ilmenite NiTiO3 in R-3 by r2SCAN+rVV10 (remark: the highest polar mode's) => TO(Γ) frequency 679 1/cm
L21 Ni₂VSn by AM05 (remark: in its own antiferromagnetic order) => magnetization M 0.0 Bohr magnetons per atom
monoclinic thorium dicarbide by DFT (PBEsol) => average volume per atom 15 Å³/atom [lab value: volume = 14.69 Å³/atom (diffraction)]
cubic BTO in Pm3̄m by r2SCAN0 => ΔHf -3.5 eV atom⁻¹ [lab value: BaTiO3 (P4mm): formation enthalpy = -1653 kJ/mol (298 K)]